We ran HSEsol on aluminium thiophosphate (100) [I4̄] (5.5 Å thick) and found that its calculated Eg is 4.03 eV.

We ran r2SCAN on chalcopyrite AISe (110) (4.3 Å thick) and found that its surface energy σ is 0.31 J/m2.

We ran PW91 on Ti₂CoNiSi₂ [Pmn2₁] (remark: doubtful: it includes the strain energy of another functional's geometry) and found that its E_form is -0.82 eV/atom.

We ran PBE on YSc2N3 [Pmmm] and found that its mean atomic volume is 12.7 Å³ per atom.

When a N_C center (site 1 of 2) in Zr₅Al₂C₃ [C2/m] (site fraction 1/9) is calculated with r2SCAN, the ΔE_sub is -1.95 eV.

We ran PBE on a neutral Sb-on-Ge antisite (site 2 of 2) in ScGe2SbTe5 [P3m1] (36-atom cell, from the pure elements) (remark: doubtful: it includes the strain energy of another functional's geometry) and found that its defect formation energy is 0.73 eV.

When wurtzite magnesium telluride is calculated with r2SCAN, the E_form is -1.06 eV/atom. Experiment gives it a formation enthalpy of -209.2 kJ/mol (wurtzite, 298 K).

When tetragonal iron hemiboride [I4/mcm] is calculated with r2SCAN, the DOS within ~0.4 eV of EF is 0.468 states/eV per atom, the DOS spin polarization near EF is -45.50 % and the largest atomic spin magnetic moment is 2.449 Bohr magnetons. In experiments on Fe2B (I4/mcm), the ordered moment is 1.9 μB (tetragonal CuAl2-type, for Fe).

We ran PBE on a neutral Se vacancy in a sheet of Ge2SSe (32-atom cell) (remark: doubtful) and found that its IP is 4.70 eV.

We ran r2SCAN+D3(BJ) on a sheet of 3R-MoS2 [R3m] (1 layer) and found that its cleavage energy Ecl is 0.44 J/m2.

We ran PBEsol on a neutral Mg-on-Zn antisite in MgCdZnO3 [Cm] (under +1% of biaxial strain in the (11-20) plane, 24-atom cell) and found that its avg. 1NN radial relaxation around the defect (+ outward, − inward) is -0.016 Å and its maximum atomic displacement in the host lattice is 0.030 Å.

When Hf₃Zr₂TiN₆ (100) [C2/m] (14.2 Å thick) is calculated with PBEsol, the surface energy σ is 2.94 J/m2.

We ran PBEsol on RbMnSb (100) [P4/nmm] (9.2 Å thick) (remark: not the ground state) and found that its DOS within ~0.2 eV of EF is 0.797 states/eV per atom, its DOS spin polarization near EF is -7.01 % and its largest atomic spin magnetic moment is 3.533 Bohr magnetons.

When Fe₂Ni₄LiZnAl₄ [Pm] is calculated with MACE-MPA-0 (machine-learned potential), the energy relative to the composition-weighted average of FeNi₂ZnAl₂ and FeNi₂LiAl₂ in their Pm forms is -0.350 meV atom⁻¹.

We ran PBE on L12 TiPd₃ (111) [Pm3̄m] (6.7 Å thick) and found that its DOS within ~0.2 eV of EF is 0.472 states/eV per atom.

We ran r2SCAN on a Br_Se center (next to 1 Cd and 3 Zn) in CdZnSe₂ [P6₃mc] (at a (0001) biaxial strain of -1.5% (ordered structure's axes), site fraction 1/16) and found that its calculated largest Eg near the Fermi energy is 1.050 eV and its calculated energy separation between the highest filled and lowest empty states is 0.000 eV. In experiments on undoped CdZnSe2 (alloy, F-43m), the band gap is 2.1 eV (experimental value quoted from Adachi's 2009 compilation).

When Zr substituting for Ta in Ta3Sn [Pm-3n] (1 in 24) is calculated with PBE, the unit cell dimension a is 5.334 Å, the average of the 14 shortest interatomic distances from the doping site is 3.128 Å and the volume change per atom is 0.717 %.

We ran HSE06@PBE on wurtzite zinc monoselenide (112̄0) [P6₃mc] (4.0 Å thick) and found that its calculated Eg is 3.74 eV. In experiments on bulk ZnSe (wurtzite, P63mc), the band gap is 2.8 eV.

We ran LDA on InGaAsSb (112̄0) [R3m] (4.3 Å thick) and found that its average nearest-neighbor distance is 2.500 Å, its vertical distance between the film's topmost and bottommost nuclei is 3.102 Å and its shortest interatomic distance is 2.393 Å.

We ran PBE on the (001) surface of Ta2NbC3 [I4/mmm] (20.0 Å film) and found that its WF is 3.73 eV.

We ran r2SCAN on Zn₂CdHg₃Te₆ (010) [Cm] (6.7 Å thick) and found that its average nearest-neighbor distance is 2.676 Å, its vertical distance between the film's topmost and bottommost nuclei is 4.970 Å and its shortest interatomic distance is 2.580 Å.

When cubic boron monoarsenide (110) [F4̄3m] (8.5 Å thick) is calculated with PBE, the CBM depth below vacuum is 4.66 eV.

We ran PBEsol on tetragonal calcium dicarbide (110) (10.8 Å thick) and found that its IP is 4.92 eV.

We ran PBE on a neutral Va_O center (next to 3 Al and 1 Cu) in ScCu₂AlO₄ [P3̄m1] (32-atom supercell, referenced to the pure elements) and found that its defect formation energy is 5.26 eV.

We ran PBE+D3(BJ) on an ultrathin sheet of W₂SSe₃ [C2/m] (1L) (remark: doubtful) and found that its CBM depth below vacuum is 3.37 eV.

We ran PBEsol on GaAlNAs [P3m1] and found that its mean atomic volume is 16.0 Å³ per atom.

We ran PBE on iron palladium (112̄0) [R3̄m] (9.5 Å thick) and found that its magnetic moment is 1.64 μB per atom.

When a (001) surface slab of IrCo (around 9 Å thick, {311} surface in the parent cubic setting) is calculated with PBEsol, the WF is 5.26 eV.

We ran PBE+D3(BJ) on TiZrPTe₂ [R3m] and found that its DOS within ~0.2 eV of EF is 0.445 states/eV per atom.

We ran PBEsol on a sheet of FePTe3 [C2/m] (2 layers) (remark: doubtful) and found that its WF is 4.67 eV.

When YAlO3 [R-3c] is calculated with PBEsol, the unit cell dimension a is 5.257 Å, the lattice parameter c is 12.60 Å, the ρ is 5.417 g cm⁻³, the average nearest-neighbor distance is 1.956 Å and the shortest interatomic distance is 1.888 Å. Experiment gives YAlO3 (Pnma) a density of 5.37 g/cm³ (298 K, Ce-activated).

When IrNiGe₂ (010) [P2₁/m] (3.6 Å thick) is calculated with r2SCAN, the WF is 4.79 eV.